Calculated properties

Formula	Space group	Case	experiment	Theory	V/N [Å³ per atom]
Cd6Se3Te2S	P31m	-	-	DFT (LDA)	28.9
tetragonal ordered CaSe0.8Te0.2	I4/m, tetragonal	(001) biaxial strain, ε = -3%	-	DFT-r2SCAN	26.1
trigonal SnTiHfBa3O9	P3m1, trigonal	-	-	MACE-MPA-0+D3(BJ) (machine-learned potential)	13.9
SrCuO2	Cmcm	-	-	r²SCAN+SOC	14.2
V8Au	I4/mmm	-1% biaxial strain in the (001) plane	-	DFT-PBEsol	13.2
hexagonal SrO	P6_3/mmc, hexagonal	starting from the wurtzite structure	SrO (Fm-3m): volume = 17.18 Å³/atom (diffraction)	PET-OMAD-S (machine-learned potential)	19.8
AlBiS2	C2/c	-	-	DFT-PBEsol	21.6
tetragonal O	P4_2/mnm, tetragonal	at 4.5 GPa	-	r²SCAN+D3(BJ)-ATM	12.8
hexagonal TiSeTe	P6_3mc, hexagonal	-	-	rVV10	25.9
Ce2N2Se	P-3m1	-	-	DFT-PBEsol	18.1
monoclinic ordered Mo2.5W0.5Pt	C2/m, monoclinic	-	-	HSEsol	15.1
tetragonal TaSiAs	P4/nmm, tetragonal	-	volume = 16.03 Å³/atom (diffraction)	rev-vdW-DF2	16.3
rhombohedral AgCa2LiF6	R3, rhombohedral	-	-	r²SCAN+D4	14.0
orthorhombic ordered GaP0.2As0.2Sb0.6	Imm2, orthorhombic	at 1 GPa	-	DFT-r2SCAN	25.3
Al4P2AsSb	I-4	-	-	DFT-r2SCAN	23.1
monoclinic ordered AgAlS0.5Te0.5Se	C2, monoclinic	-	-	DFT-r2SCAN	25.1
orthorhombic ordered Cs0.5Rb0.5AuO2	Amm2, orthorhombic	at 3 GPa	-	DFT-HSE06	20.7
tetragonal Al2InBN4	P-42m, tetragonal	under uniaxial strain of +2.4% in the [001] direction	-	DFT-r2SCAN	10.3
LiCu2SbS4	I-42m	-	-	HSE12	20.4
rhombohedral IrBaF6	R-3m, rhombohedral	(11-20) biaxial strain, ε = -1.5%	unstrained IrBaF6 (R-3): volume = 14.38 Å³/atom (293 K, diffraction)	SevenNet-l3i5 (machine-learned potential)	15.3
rhombohedral FeCr3Mo2	R-3m, rhombohedral	-	-	DFT (LDA)	12.1
rhombohedral Ge6SiC	R3m, rhombohedral	-	-	r²SCAN+rVV10	19.5
CsSn2F5	I4/mmm	-	-	r²SCAN+rVV10+SOC	18.0
cubic Ag3Ge	Pm-3m, cubic	-	-	PET-OMAD-S (machine-learned potential)	16.8